DFT results

* ordered Pb3P0.5As1.5 (space group R-3m), +1.5% biaxial strain parallel to (0001): PBE theoretical band gap 0.00 eV
* AlNiFeRu (space group F-43m), +1.6% uniaxial deformation along [111], cell otherwise fixed: PBE theoretical band gap 0.00 eV
* GaBP2 (space group R3m): HSE06@PBE theoretical band gap 1.10 eV
* ordered Ga1.5Al0.5O3 (space group R3), -3% biaxial strain parallel to (0001): PBE0@PBE theoretical band gap 5.86 eV [lab value: Ga1.5Al0.5O3 (alloy, monoclinic beta, C2/m): band gap 5.15 eV (film, XPS energy loss onset)]
* Ta2RuFePb4O12 (space group I4/mmm), ε_[100] = -1%, uniaxial: PBEsol theoretical band gap 0.00 eV
* sphalerite zinc telluride, +1% biaxial strain parallel to (111): HSE06 theoretical band gap 1.70 eV [lab value: unstrained ZnTe (F-43m): band gap 2.28 eV (298 K)]
* cubic dirubidium selenide: PBEsol theoretical band gap 1.81 eV
* Zn3Cs2GeAs4 (space group C222): PBEsol theoretical band gap 0.00 eV
* CoVO4 (space group Cmmm): r²SCAN theoretical band gap 0.00 eV
* CdHgTe2 (space group P4/mmm), -0.75% uniaxial strain along [001]: LDA theoretical band gap 0.00 eV
* Fe2OTe (space group P21/m): PBE theoretical band gap 0.00 eV
* Zr2WTiSe8, sheet: LDA theoretical band gap 0.00 eV
* Mo2WSi6 (space group C222), +2% uniaxial deformation along [100], cell otherwise fixed: HSE06 (remark: doubtful: the step to a band edge, which was taken from another method's bands, may not hold here) theoretical band gap 0.41 eV
* MgLa2O4 (space group I4/mmm), +1.6% biaxial strain in the (001) plane: PBEsol theoretical band gap 2.47 eV
* ZnO (space group P42/mnm), at 3 GPa: PBE theoretical band gap 0.94 eV [lab value: ZnO (P63mc) at ambient pressure: band gap 3.2 eV (bulk)]
* rhombohedral barium metatitanate, ε_[0001] = -2%, uniaxial: PBEsol theoretical band gap 2.43 eV [lab value: BaTiO3 (P4mm): band gap 3.1 eV (undoped, approximate)]
* SnZnNa2O4 (space group C2221): HSE06@PBE theoretical band gap 3.41 eV
* Al2GaAsSb2 (space group P3m1), (0001) plane strained biaxially by -2.25%, remaining dimensions unchanged: GW (G0W0 from PBE) theoretical band gap 0.87 eV
* ordered W0.5Mo0.5O3 (space group Cmm2), +1.5% uniaxial deformation along [010], cell otherwise fixed: PBE theoretical band gap 1.31 eV
* rutile germanium(IV) oxide, ε_[100] = -1.6%, uniaxial: GW (G0W0 from PBE) theoretical band gap 3.13 eV [lab value: unstrained GeO2 (rutile, P42/mnm): band gap 4.6 eV]
* ordered In0.5Ga0.5S0.5Se0.5 (space group P3m1), +2.4% biaxial strain parallel to (0001): HSE06@PBE theoretical band gap 0.47 eV
* ordered InTe0.5Se0.5 (space group R3m): PBE+D3(BJ)+SOC (remark: doubtful: the gap is so narrow that the bands may be crossed or inverted) theoretical band gap 0.02 eV
* AlInScN3 (space group I4mm), ε_[110] = -1%, uniaxial: PW91 theoretical band gap 0.79 eV
* Hf3N4 (trihafnium tetranitride) (space group I-43d): r²SCAN+rVV10 theoretical band gap 2.21 eV [lab value: Hf3N4 (cubic (c-Hf3N4), I-43d): band gap 1.8 eV]
* Zn2SSe (space group R3m): HSE06@PBE theoretical band gap 2.35 eV
* Hf2LaKSe6 (space group P4/mmm): r²SCAN theoretical band gap 0.46 eV
* Li7TaO6 (space group R3), +1.5% uniaxial strain along [0001]: HSE06@PBE theoretical band gap 6.49 eV
* SnSi2O6 (space group C2), -2.4% biaxial strain parallel to (010): HSEsol theoretical band gap 5.06 eV
* Al3Ni3MoTi (space group R3m): PBEsol theoretical band gap 0.00 eV
* HfV2H4 (space group I41/a): r²SCAN theoretical band gap 0.00 eV
* Cd2MnS3 (space group I-4m2): HSE06 theoretical band gap 2.54 eV
* Pb2SnC3 (space group Imm2): rVV10 theoretical band gap 0.00 eV